1. LiNi2Tl (space group P63/mmc, #194), Cd_Li, 1 in 6: PBEsol substitution energy 0.4 eV
2. YIn2N3 (space group Immm), (010) surface, 9.6 Å film: PBEsol mean distance to the nearest neighbour 2.309 Å, distance between the film's outermost nuclei 7.157 Å, shortest distance between two atoms 2.288 Å
3. GeSSe, neutral Se vacancy in a sheet, under -1% of biaxial strain in its plane, 36-atom cell: LDA (remark: doubtful) net spin moment of the cell 0.000 μB
4. HgGeBr3Cl3, 2D form: LDA (remark: doubtful) ionization potential 7.1 eV
5. TaNbC2 (space group Pmm2), neutral Nb-on-Ta antisite, 32-atom cell: PBEsol mean outward shift of the defect site's first shell of neighbours 0.007 Å, largest shift of a host atom 0.007 Å
6. Hf2Zr2N3 (space group R3m, #160), C_N (next to 3 Hf and 3 Zr), under -0.8% of biaxial strain in the (0001) plane (on the ordered crystal's own axes), 1 in 12: PBE lattice constant a 3.195 Å, lattice constant c 32.17 Å, mean distance from the doped site to its 6 nearest neighbours 2.292 Å, change in volume per atom 0.185 %
7. TiNbCN (space group R3m, #160), Cl_C, 7.69% Cl: rev-vdW-DF2 density of states within about 0.4 eV of the Fermi level 0.363 states/eV per atom
8. Co2PtCu4 (space group R3m), Ag substituting for Cu (site 2 of 4), under -3.6% of biaxial strain in the (0001) plane, 6.25% Ag: PBEsol density of states within about 0.4 eV of the Fermi level 0.775 states/eV per atom, spin polarisation near the Fermi level -51.33 %, net spin moment of the cell 13.22 μB, largest spin moment on one atom 1.672 μB
9. rocksalt barium sulphide, As_S, 1 in 16: PBE largest spin moment on one atom 0.815 μB
10. Mg4In8Sb3As (space group Cm, #8): PBEsol density 6.052 g/cm³, mean distance to the nearest neighbour 2.891 Å, lattice constant a 10.94 Å, lattice constant b 8.117 Å, lattice constant c 9.535 Å, β of the conventional cell 109.4 °
11. alpha-stannous oxide, Sb_Sn, 1 in 16: PET-OMat-S (machine-learned potential) (remark: doubtful: it includes the strain energy of another functional's geometry) substitution energy 1.0 eV
12. Al3GaN4 (space group P-43m, #215): PBE density 3.918 g/cm³, mean distance to the nearest neighbour 1.916 Å, mean distance from Al to its 4 nearest neighbours 1.908 Å, mean distance from Ga to its 4 nearest neighbours 1.969 Å
13. zinc-blende GaSb (space group F-43m), neutral Ga vacancy, 32-atom cell: r2SCAN (remark: doubtful) net spin moment of the cell 0.000 μB, largest spin moment on one atom 0.000 μB
14. Si3CGe2 (space group Cm, #8), As_Ge (site 4 of 4), 8.33% As: r2SCAN+SOC density of states within about 0.4 eV of the Fermi level 0.101 states/eV per atom
15. GaBNSb (space group P3m1, #156), (11-20) surface, 5.2 Å film: PBEsol surface energy 0.4 J/m2
16. LaAgCoGe2 (space group I-4m2), (100) surface, 6.3 Å film: PBEsol mean distance to the nearest neighbour 2.536 Å, distance between the film's outermost nuclei 4.761 Å, shortest distance between two atoms 2.333 Å
17. ScInAlN3 (space group P-3m1, #164): r2SCAN lattice constant a 3.120 Å, lattice constant c 15.35 Å
18. NbW2MoS8 (space group P-6m2, #187), As_S (site 1 of 4), 1 in 24: GFN1-xTB (tight binding) density of states within about 0.4 eV of the Fermi level 0.352 states/eV per atom
19. PdNi (space group P-3m1, #164): LDA magnetic moment 0.5 μB/atom
20. tetragonal rutile vanadium(IV) oxide, (100) surface, 11.3 Å film: PBEsol density of states within about 0.2 eV of the Fermi level 0.466 states/eV per atom, spin polarisation near the Fermi level 84.80 %, largest spin moment on one atom 1.243 μB
21. B2 YIn: rVV10 Poisson's ratio (Hill average) 0.333
22. LuScS2 (space group P4/mmm): optB88-vdW density of states within about 0.4 eV of the Fermi level 0.498 states/eV per atom, energy of mixing from ScS and LuS in the Fm-3m structure 3.641 meV/atom
23. Na8HfO6 (space group R-3, #148): PBEsol formation energy -1.8 eV/atom
24. beta-cristobalite silicon dioxide (space group I-42d, #122), Ge_Si, 1 in 8: HSE06@PBE calculated widest gap near the Fermi level 7.163 eV, calculated gap between filled and empty levels 7.163 eV [experiment: undoped SiO2 (quartz, P3121): band gap 9.0 eV (approximate)]
25. V3S4 (space group P63/m), (0001) surface, 6.4 Å film: PBEsol surface energy 1.1 J/m2
26. Cu3TaSe2S2 (space group Cmm2, #35): WC (remark: doubtful: it includes the strain energy of another functional's geometry) energy of mixing from Cu3TaS4 and Cu3TaSe4 in the P-43m structure -3.921 meV/atom
27. HfTiSi4 (space group Amm2, #38): r2SCAN density of states within about 0.4 eV of the Fermi level 0.245 states/eV per atom
28. MgGeN2 (magnesium germanium nitride) (space group R-3m, #166), V_N^{0}, 28-atom cell, from the pure elements: MACE-MPA-0+D3(BJ) (machine-learned potential) formation energy 3.4 eV
29. 2H-silver indium oxide (space group P63/mmc, #194): MACE-MPA-0 (machine-learned potential) volume 16 Å³/atom [experiment: AgInO2 (R-3m): volume 14.63 Å³/atom (diffraction)]
30. TiMoNi4 (space group C2/m, #12), (110) surface, 5.0 Å film: r2SCAN calculated band gap 0.0 eV
31. Hf3ZrNb4N8 (space group P-6m2, #187), O_N (next to 3 Hf and 3 Nb), 1 in 16: PBEsol density of states within about 0.4 eV of the Fermi level 0.351 states/eV per atom
32. Ga7PAs4Sb2 (space group Cm, #8), As_Ga^{0} (site 5 of 7), 42-atom cell: HSE03 net spin moment of the cell 0.007 μB, largest spin moment on one atom 0.000 μB